{"compound": "rhombohedral Ca4RuO6", "space_group": "R-3c", "method": "r2SCAN meta-GGA", "volume [Å³ per atom]": 13}
{"compound": "Zr2OSe3", "space_group": "P21/m", "method": "r²SCAN+rVV10", "density [g/cm3]": 5.52, "decomposition energy (negative if stable) [meV per atom]": 24, "E_coh [eV/atom]": 5.92}
{"compound": "orthorhombic CaB2H8", "space_group": "Ccce", "method": "r2SCAN meta-GGA", "volume [Å³ per atom]": 8}
{"compound": "trigonal RbPt2S3", "space_group": "P-3m1", "method": "HSEsol", "E_f [eV/atom]": -0.8}
{"compound": "monoclinic Ca2TiVO6", "space_group": "P21/c", "method": "r²SCAN+U", "remark": "the magnetic order is undecided", "maximum local magnetic moment [μ_B]": 0.79, "magnetic polarization J [T]": 0.00, "magnetic energy difference ΔE = E_other − EFM (lowest-energy other order) [meV per magnetic atom]": -1}
{"compound": "monoclinic Ni3GaAs3", "space_group": "Pm", "method": "r²SCAN+rVV10", "E_f [eV/atom]": -0.3}
{"compound": "(301)-oriented orthorhombic NaZnBi surface", "space_group": "Pnma", "method": "r²SCAN+rVV10", "specific surface energy [J/m²]": 0.5}
{"compound": "triclinic AlSeF7", "space_group": "P1", "system": "ISPIN = 1", "method": "r2SCAN meta-GGA", "volume [Å³ per atom]": 13}
{"compound": "monoclinic Ge3Se7", "space_group": "C2", "method": "r²SCAN+rVV10", "density [g/cm3]": 4.66, "decomposition energy (negative if stable) [meV per atom]": 9, "E_coh [eV/atom]": 3.37, "measured": "Ge3Se7 (amorphous, glass): density = 4.277 g/cm³ (ultrasonic)"}
{"compound": "orthorhombic Co3SnSi", "space_group": "Pnma", "method": "r2SCAN meta-GGA", "maximum local magnetic moment [μ_B]": 1.37, "magnetic polarization J [T]": 0.00, "absolute spin polarisation at the Fermi level [%]": 0.00, "magnetic energy difference ΔE = E_other − EFM (lowest-energy other order) [meV per magnetic atom]": -22}
{"compound": "VCrRh2", "space_group": "I4/mmm", "method": "r2SCAN meta-GGA", "E_f [eV/atom]": -0.3}
{"compound": "cubic Ba2La2NiAs4", "space_group": "Fd-3m", "method": "r2SCAN meta-GGA", "magnetic moment [μB per atom]": 0.0}
{"compound": "Nb3N2", "space_group": "R-3c", "method": "r2SCAN meta-GGA", "magnetic moment [μB per atom]": 0.0}
{"compound": "monoclinic Li2FeTe2", "space_group": "C2/m", "method": "r2SCAN meta-GGA", "density [g/cm3]": 4.77, "E_coh [eV/atom]": 3.05}
{"compound": "orthorhombic Ca2OSe", "space_group": "Pmmm", "method": "r2SCAN meta-GGA", "computed Eg [eV]": 2.4}
{"compound": "HfIrSiTe6", "space_group": "P2/m", "method": "r²SCAN+rVV10", "E_f [eV/atom]": -0.5}
{"compound": "orthorhombic Ga2O3", "space_group": "Fddd", "method": "r2SCAN meta-GGA", "volume [Å³ per atom]": 10, "measured": "Ga2O3 (C2/m): volume = 10.44 Å³/atom (273 K, diffraction)"}
{"compound": "CaC2", "space_group": "P2/m", "system": "(100) surface", "method": "r2SCAN meta-GGA", "specific surface energy [J/m²]": 0.7}
{"compound": "monoclinic AgBi2SbO6", "space_group": "P21/m", "method": "r²SCAN+rVV10", "E_f [eV/atom]": -1.3}
{"compound": "V7CrGa4N4", "space_group": "C2/m", "method": "r2SCAN meta-GGA", "magnetic moment [μB per atom]": 0.0}
{"compound": "SrCo2GeO6", "space_group": "Ama2", "method": "r²SCAN+U", "magnetic moment [μB per atom]": 0.0}
{"compound": "cubic Rb3VS4", "space_group": "I-43m", "method": "HSE06 hybrid DFT", "computed Eg [eV]": 2.6}
{"compound": "YMgAuO3", "space_group": "P21/m", "method": "r2SCAN meta-GGA", "E_f [eV/atom]": -2.5}
{"compound": "RbKAgO(NO3)", "space_group": "P2", "method": "derived from DFT (r²SCAN)", "energy gap Eg of the r²SCAN calculation used as input to G₀W₀ [eV]": 1.08}